Simulation summary

Within LDA, Ga3P2As (space group I-4m2, #119) is found to have an elastic Debye temperature θ_D of 403.3 K.
ordered In0.4Ga0.2Al0.4Sb (space group R3m, #160) was studied in PET-MAD-S 1.6 (machine-learned potential), where its elastic Debye temperature θ_D equals 226.1 K.
Within PBEsol, Y2GaAlO6 (space group P-6m2) is found to have an elastic Debye temperature θ_D of 573.9 K.
Within PBEsol+U, strontium titanate (SrTiO3) (space group P4mm, #99) (remark: doubtful) is found to have an elastic Debye temperature θ_D of 692.8 K. When SrTiO3 (Pm-3m) is measured, the Debye temperature is 515 K (from heat capacity below 9 K, on a single crystal).
Within PBE, Ga2AlNAs2 (space group Pm, #6) is found to have an elastic Debye temperature θ_D of 381.6 K.
YLaSi2O7 (space group C2, #5) was studied in PBEsol, where its elastic Debye temperature θ_D equals 450.5 K.
Within r²SCAN, fcc nickel is found to have an elastic Debye temperature θ_D of 519.5 K. Experimentally, it has a Debye temperature of 450 K (face-centered cubic, calorimetric, low-temperature specific heat).
Within r²SCAN, orthorhombic perovskite strontium zirconate (space group Pnma, #62) is found to have an elastic Debye temperature θ_D of 560.5 K.
wurtzite gallium phosphide (space group P6_3mc, #186) was studied in PBEsol, where its elastic Debye temperature θ_D equals 430.8 K. In the lab, GaP (zincblende, F-43m) shows a Debye temperature of 460 K (0 K).
Within PBE, BaPdO2 (space group P4/mmm, #123) is found to have an elastic Debye temperature θ_D of 356.6 K.
MnS (space group Cmc21) was studied in PBEsol, where its elastic Debye temperature θ_D equals 240.4 K. As measured, MnS (NaCl type, Fm-3m) has a Debye temperature of 419 K (from elastic constants).
Within PBE, CaMg2Sb2 (space group P-3m1, #164) (with the lattice vectors of CaMg2Bi2) is found to have an elastic Debye temperature θ_D of 262.1 K.